Computed values

Task: estimate the PBE result for GeSnO4 in Cmmm, #65.
Answer: bulk modulus 188 GPa

Q: What does LDA give for PbGeCSe in R3m, #160 (with the lattice vectors of PbSnCSe) (remark: doubtful: so small a gap may close between the k-points)?
A: The computed band gap is 0.0 eV.

Task: estimate the GFN1-xTB (tight binding) result for B4As3Sb in Cm.
Answer: volume 14 Å³/atom

Q: What does rev-vdW-DF2 give for MoSeTe in Pm (+1.5% uniaxial strain along [001])?
A: The lattice constant a is 5.905 Å, the lattice constant b is 3.414 Å, the lattice constant c is 13.86 Å, the density is 7.192 g/cm³, the mean distance to the nearest neighbour is 2.606 Å and the shortest distance from Se to its first shell of neighbours is 2.538 Å.

Q: What does LDA give for zinc-blende GaN in F-43m (-1.5% uniaxial strain along [111])?
A: The mean electronic relative permittivity is 6.090.
Experiment gives unstrained GaN (zinc blende, F-43m) an electronic permittivity of 5.35 (single crystal, 300 K).

Q: What does rVV10 give for vanadium(III) oxide chloride in Pmmn, #59?
A: The net magnetic moment is 0.7 μB/atom.

Task: estimate the PBE+D3(BJ) result for chromium mononitride in I4/mmm, #139.
Answer: computed band gap 0.0 eV

Task: estimate the PBEsol result for w-boron arsenide.
Answer: volume 14 Å³/atom
Experiment gives BAs (F-43m) a volume of 13.63 Å³/atom (diffraction).

Q: What does PBEsol+D3 give for Cu2GaAlO4 in P-3m1, #164 (remark: doubtful)?
A: The hole mass (harmonic mean over directions) is 4.463 m_e.

Task: estimate the HSE06 result for an atomically thin sheet of GeBi2Te4 (+1% equibiaxial in-plane strain) (remark: doubtful).
Answer: electron affinity 4.9 eV

Q: What does PBE+D3(BJ) give for S in P3121 (+0.8% biaxial strain in the (11-20) plane)?
A: The lowest optical phonon at the zone centre (negative if imaginary) is 124.7 cm⁻¹.

Task: estimate the PET-OMat-S (machine-learned potential) result for NbW5IrPt in Pmm2, #25.
Answer: lowest optical phonon at the zone centre (negative if imaginary) 75.14 cm⁻¹